Calculations on cubic Mg2Y6N [Fm-3m, cubic] (biaxial ε_∥ = -2.4%, (001) plane) with r2SCAN meta-GGA yield a ρ of 4.215 g/cm^3, an average nearest-neighbor distance of 2.612 angstrom, a minimum first-shell distance around Y of 2.369 angstrom, a longest center-to-vertex distance in the Y coordination polyhedron of 2.416 angstrom and a (001) out-of-plane strain of 1.869 %.
With HSEsol, we obtain for tetragonal CaAl2S4 [I422, tetragonal] (+0.8% uniaxial deformation along [100]) an effective mass of electrons of 0.45 m_0.
Calculations on tetragonal SnHgZn2S4 [I-42m, tetragonal] with r2SCAN meta-GGA yield a computed energy gap of 1.35 eV.
Calculations on rhombohedral LiCo2IO6 [R3, rhombohedral] with r2SCAN meta-GGA yield a V/N of 9.8 A^3/atom.
With PET-OMAD-S (machine-learned potential), we obtain for W5Mo4 [I4/mmm] (+3% uniaxial strain along [110]) a total energy per atom referenced to zero strain of 11.77 meV atom⁻¹ and a stress along the uniaxial loading direction (positive for tension) of 8.131 GPa.
With vdW-DF-C09, we obtain for trigonal BaRhPO6 [P-31c, trigonal] a DOS within ~0.4 eV of E_F of 0.605 states/eV per atom.
With PET-OMat-S (machine-learned potential), we obtain for Ti3Cu4 [I4/mmm] a V/N of 14.0 A^3/atom. Measurements on it find a volume of 13.86 Å³/atom (diffraction).
With HSE06 hybrid DFT, we obtain for rhombohedral Hg2Zn5S7 [R3m, rhombohedral] a V/N of 21.6 A^3/atom.
Calculations on tetragonal NiAu4 [I4/mmm, tetragonal] with r2SCAN meta-GGA yield a V/N of 16.1 A^3/atom.
With TM, we obtain for tetragonal AuZn2Sn [P4/mmm, tetragonal] (lattice fixed to that of AuZn2Ag) a DOS within ~0.2 eV of E_F of 0.323 states/eV per atom.
Calculations on trigonal CsKPb2As2 [P3m1, trigonal] with PET-OMat-S+D3(BJ) (machine-learned potential) yield a lowest optical phonon frequency at Γ (imaginary shown as negative) of 29.55 cm^-1.
With rev-vdW-DF2, we obtain for monoclinic VSnS2Se2 [Pm, monoclinic] (biaxial ε_∥ = +1.5%, (100) plane) a DOS within ~0.2 eV of E_F of 0.470 states/eV per atom, a DOS spin polarization near E_F of 31.11 %, a largest on-site spin moment of 0.669 Bohr magnetons, a total energy per atom referenced to zero strain of 3.430 meV atom⁻¹ and an average of the two in-plane principal stresses (tension taken as positive) of 1.682 GPa.
Calculations on tetragonal Cs2NaVClF5 [I4mm, tetragonal] (antiferromagnetic order between adjacent (001) planes) with HSEsol yield a magnetic moment of 0.00 μB/atom.
Calculations on orthorhombic Ga3AlPAs3 [Pmm2, orthorhombic] (-1.5% uniaxial deformation along [100]) with HSE06 hybrid DFT yield a longest center-to-vertex distance in the Ga coordination polyhedron of 2.462 angstrom and an avg. transverse strain ε_T of 0.363 %.
With HSE06 hybrid DFT, we obtain for Pb4MgS2Se3 [R-3m] an effective mass of electrons of 0.25 m_0.
Calculations on rhombohedral AuAg [R-3m, rhombohedral] with WC (remark: doubtful: it includes the strain energy of another functional's geometry) yield a relative energy E_rel (reference: P21/m structure) of 8.18 meV atom⁻¹.
With DFT (PBEsol), we obtain for Pb4Hg2Se5Te [P-3m1] a lowest optical phonon frequency at Γ (imaginary shown as negative) of 11.15 cm^-1.
Calculations on cubic ordered Ta0.625Nb0.375 [Im-3m, cubic] with HSE06 hybrid DFT (remark: doubtful) yield a DOS within ~0.2 eV of E_F of 1.113 states/eV per atom.
Calculations on Ba2Ge2AsP3 [C2] (+0.8% uniaxial strain along [001]) with rVV10 yield a computed energy gap of 0.38 eV.
With r2SCAN meta-GGA, we obtain for rhombohedral Fe6IrAl [R-3m, rhombohedral] a V/N of 12.5 A^3/atom.
With DFT-LDA, we obtain for tetragonal CrPd9Au2 [I4/mmm, tetragonal] (remark: doubtful) a magnetic moment of 0.26 μB/atom.
Calculations on monoclinic ZrHfSe2Te2 [P2/m, monoclinic] (+3% uniaxial deformation along [100]) with r2SCAN+rVV10 yield a lattice parameter a of 6.789 angstrom, a b-axis lattice constant of 3.864 angstrom, a c-axis lattice parameter of 6.679 angstrom, a ρ of 6.486 g/cm^3, an average nearest-neighbor distance of 2.745 angstrom and a minimum first-shell distance around Zr of 2.701 angstrom.
With PBEsol+D3, we obtain for orthorhombic MgCd5S6 [C222, orthorhombic] an orientationally averaged effective hole mass (harmonic average) of 0.350 m_0.
With DFT (PBEsol), we obtain for tetragonal Zr2Si [I4/mcm, tetragonal] a computed energy gap of 0.00 eV. In the lab, it shows a band gap of 0 eV (tetragonal, metallic, no gap).